First-principles data

r2SCAN+rVV10 predicts that Ba2InPbP (P21/m) has a wavelength (dip in reflectance) of 410 nm and a reflectance (dip in reflectance) of 34 %. r2SCAN predicts that monoclinic KHfS2F (P2_1/m) has a mean Bader basin volume (K) of 20.6 Å³, a mean Bader basin volume (Hf) of 11.8 Å³, a mean Bader basin volume (S) of 32.2 Å³ and a mean Bader basin volume (F) of 16.8 Å³. HSE06 gives tetragonal Li2CeUF8 (I-4) a calculated band gap of 2.64 eV. r2SCAN+SOC gives HgCd3Br8 (R-3m) a valence spin splitting of 0.00 meV, a valence spin splitting coefficient α of 0.00 eV Å, a conduction spin splitting of 0.00 meV and a conduction spin splitting coefficient α of 0.00 eV Å. r2SCAN predicts that Y6AuZn5 (Cmmm) has a resistivity times mean free path along worst axis of 18.1 ×10⁻¹⁶ Ω m². r2SCAN predicts that tetragonal NiPdCuAl (I-4m2) has a calculated band gap of 0.00 eV. r2SCAN gives hexagonal HfPdGe (P-62m) a plasma frequency of 1.62 eV, a rms Fermi velocity of 2.75 ×10⁵ m/s, a resistivity times mean free path of 62.4 ×10⁻¹⁶ Ω m², a lowest plasma frequency of 1.41 eV, a highest plasma frequency of 1.97 eV and a resistivity times mean free path along best axis of 47.9 ×10⁻¹⁶ Ω m². r2SCAN gives LaAg8Al4 (I4/mmm) a volume of 18.1 Å³/atom. r2SCAN+rVV10 gives monoclinic chlorobenzoic acid (P2_1) a bulk modulus of 14 GPa. r2SCAN gives rhombohedral Nb3MnFe8 (R3m) an electrons per atom (filled shells, Nb 4d) of 4.4, a band centre from the Fermi level (filled shells, Nb 4d) of -2.50 eV, an electrons per atom (filled shells, Mn 3d) of 5.6, a band centre from the Fermi level (filled shells, Mn 3d) of -2.51 eV, an electrons per atom (filled shells, Fe 3d) of 6.7 and a band centre from the Fermi level (filled shells, Fe 3d) of -2.61 eV. r2SCAN predicts that rhombohedral Rb2LiNp3O12 (R-3m) has a calculated band gap of 1.19 eV. r2SCAN+rVV10 predicts that orthorhombic Ba2GaAsP (Pmmn) has a mean Bader basin volume (Ba) of 28.9 Å³, a mean Bader basin volume (Ga) of 20.2 Å³, a mean Bader basin volume (As) of 40.1 Å³ and a mean Bader basin volume (P) of 33.2 Å³. r2SCAN gives orthorhombic NbCoNiRh (Pmmm) a mean Bader basin volume (Nb) of 12.1 Å³, a mean Bader basin volume (Co) of 11.7 Å³, a mean Bader basin volume (Ni) of 11.9 Å³ and a mean Bader basin volume (Rh) of 15.8 Å³. r2SCAN gives TiNbAlC (P-3m1) a bulk modulus of 166 GPa. As measured, TiNbAlC (alloy, P63/mmc) has a bulk modulus of 183 GPa (synchrotron XRD in diamond anvil cell). r2SCAN predicts that Sr3Mo2N6 (Imm2) has an elastic constant (C11) of 193 GPa, an elastic constant (C12) of 59.6 GPa, an elastic constant (C13) of 75.7 GPa, an elastic constant (C22) of 186 GPa, an elastic constant (C23) of 68.4 GPa and an elastic constant (C33) of 50.2 GPa. r2SCAN gives BaH(OH) (P4/nmm) a calculated least direct gap of 3.31 eV.